When Lu2Ti2O7 (P21) (temperature: 300) is calculated with Boltzmann equation in PET-MAD, on a structure that the potential relaxed and DFT didn't, the average phonon thermal conductivity at room temperature from Boltzmann transport with an ML potential is 2.78 W/m-K, the direction-averaged LTC in the isotopically pure limit at room temperature (MLP-based phonon BTE) is 2.78 W/m-K, the mean relative phonon linewidth at room temperature (BTE, machine-learning potential) is 2.29 %, the wave-like tunneling fraction of κL at room temperature from the Boltzmann transport equation with a machine learning potential is 24.48 %, the relative weight of the four-phonon channel in the scattering of phonons that carry heat, from MLIP-based Boltzmann transport at room temperature is 4.2 % and the thermal-conductivity-weighted median phonon mean free path at room temperature from the BTE with a machine-learning interatomic potential is 32.5 nm. When Nb₈InSb (112̄0) (#166) is calculated with DFT-r2SCAN, the surface energy is 1.9 J m⁻². We ran DFT-r2SCAN on KTe₂O₆ (#166) and found that its electronic part of the relative permittivity (εel) is 5.28, its lowest zone-center optical phonon frequency is -12 1/cm and its ω_max(Γ) with LO–TO splitting is 775 1/cm. We ran r2SCAN+rVV10 on the (001) surface of SiO(SeO3) (P21) and found that its valence band maximum below the vacuum level is 7.1 eV. When ScGeSe₃ (#148) is calculated with r2SCAN+rVV10, the B0 is 32 GPa. We ran DFT-r2SCAN on Ba2GeO4 (P21/c) and found that its formation energy from the elements is -2.7 eV atom⁻¹. When V3SbO10 (P1) is calculated with r2SCAN+rVV10, the atomic volume is 10 Å³ per atom. We ran DFT-r2SCAN on Rb₆ZnTl₆Sn₆ (#148) and found that its formation energy from the elements is -0.2 eV atom⁻¹. We ran DFT-r2SCAN on the (15-1) surface of Ta2W3Si10 (C2/m) and found that its workfunction is 5.0 eV. We ran DFT-r2SCAN on Sc₃PS₂ (#71) and found that its shear modulus of elasticity is 67 GPa and its elastic modulus is 164 GPa. When Cu2ZnSnSe2S2 (Fmm2) is calculated with DFT-r2SCAN, the atomic volume is 21 Å³ per atom. We ran DFT-r2SCAN on InTaO₃ (100) (#227) and found that its surface energy is 1.0 J m⁻². When Sc₅S₄Cl₂ (#166) is calculated with DFT-r2SCAN, the shear modulus of elasticity is 22 GPa and the elastic modulus is 55 GPa. We ran strained cells' stresses (r2SCAN) on InS (Pnnm) (temperature: 300, bands: hse06, carriers: electrons, doping: 19) and found that its input longitudinal modulus for the AMSET calculation is 53 GPa. We ran r2SCAN+rVV10 on ZnAl₂GeSb₄ (#31) and found that its κL along a at room temperature (BTE, r2SCAN) is 22.24 W/m-K, its κL along b at room temperature (r2SCAN, phonon BTE) is 21.58 W/m-K, its κph ∥ c (300 K, BTE, r2SCAN) is 23.38 W/m-K, its phonon mean free path at 50% cumulative lattice thermal conductivity at room temperature (BTE, r2SCAN) is 786.5 nm, its κL (avg., isotopically pure, 300 K, r2SCAN-BTE) is 22.88 W/m-K and its fractional four-phonon contribution to the inverse lifetime of heat-carrying phonons at room temperature from Boltzmann transport theory at the r2SCAN level is 14.6 %. We ran r2SCANh on ordered Ge₀.₇₅Si₀.₂₅ (#156) and found that its computed energy band gap is 0.8 eV. When MnCo₆Ni (#225) is calculated with DFT-r2SCAN, the max. atomic moment is 3.40 μ_B, the magnetization is 2.00 T, the modulus of the electron spin polarization P(EF) is 41 % and the E(lowest non-FM order) − E(FM) is 84 meV per magnetic atom. We ran DFT-r2SCAN on LaNiO₂ (#123) and found that its max. atomic moment is 0.97 μ_B, its magnetization is 0.00 T, its modulus of the electron spin polarization P(EF) is 0.00 % and its E(lowest non-FM order) − E(FM) is -76 meV per magnetic atom. We ran DFT-r2SCAN on Y5In2O2 (Imma) and found that its D_calc is 5.50 g/cm^3, its energy above the convex hull of competing phases is 81 meV/atom, its atomisation energy per atom is 5.14 eV atom⁻¹ and its D(EF) is 0.44 per eV per atom. When LiCuGe₂Te₃ (#8) is calculated with HSEsol, the formation energy from the elements is -0.3 eV atom⁻¹. We ran r2SCANh, of the electrons alone, at long wavelengths on BaSrZr2SeS5 (Pmc21) and found that its birefringence is 0.117 and its n is 2.765. We ran DFT-r2SCAN on LaMnO₃ (#62) and found that its magnetic moment per atom is 0.8 μB per atom. We ran strained cells' stresses (r2SCAN) on TaCoSi (#216) (temperature: 300, bands: hse06, carriers: holes, doping: 19) and found that its input longitudinal modulus for the AMSET calculation is 387 GPa. We ran optB86b-vdW on GeSe (#62) (non-spin-polarized) and found that its formation energy from the elements is -0.2 eV atom⁻¹. We ran DFT-HSE06 on RaGeO3 (P63/mmc) and found that its computed energy band gap is 5.2 eV. We ran DFT-PBEsol on Al₂SiO₅ (#141) and found that its computed minimum direct band gap is 5.56 eV. Measurements on Al2SiO5 (Pnma) find a band gap of 9.1 eV (single crystal, XPS valence edge plus core-level electron energy loss onset). We ran r2SCAN's bands fitted to HSE06's (with spin-orbit coupling) on full-Heusler Fe2TiGe (Fm-3m) (temperature: 300, bands: hse06, carriers: electrons, doping: 19) and found that its band gap used in the calculation (HSE06 with spin-orbit coupling) is 1.74 eV. When Th3Pd5-type Y₃Si₅ is calculated with DFT-r2SCAN, the formation energy from the elements is -0.7 eV atom⁻¹. When Al₄As₂S₃ (#44) is calculated with r2SCAN+rVV10, the shear modulus of elasticity is 29 GPa and the elastic modulus is 72 GPa. We ran r2SCAN, with a core hole on Lu₂PdSi₃ (#20) and found that its average Pd 3d5/2 binding energy (core-hole method) is 337.31 eV and its site-to-site spread in Pd 3d5/2 binding energy (max − min) is 0.00 eV. We ran DFT-r2SCAN on Sr₃IrO₆ (111) (#14) and found that its valence band maximum below the vacuum level is 4.4 eV. We ran r2SCAN+rVV10 on CsSrAsSe₄ (#62) and found that its magnetic moment per atom is 0.0 μB per atom.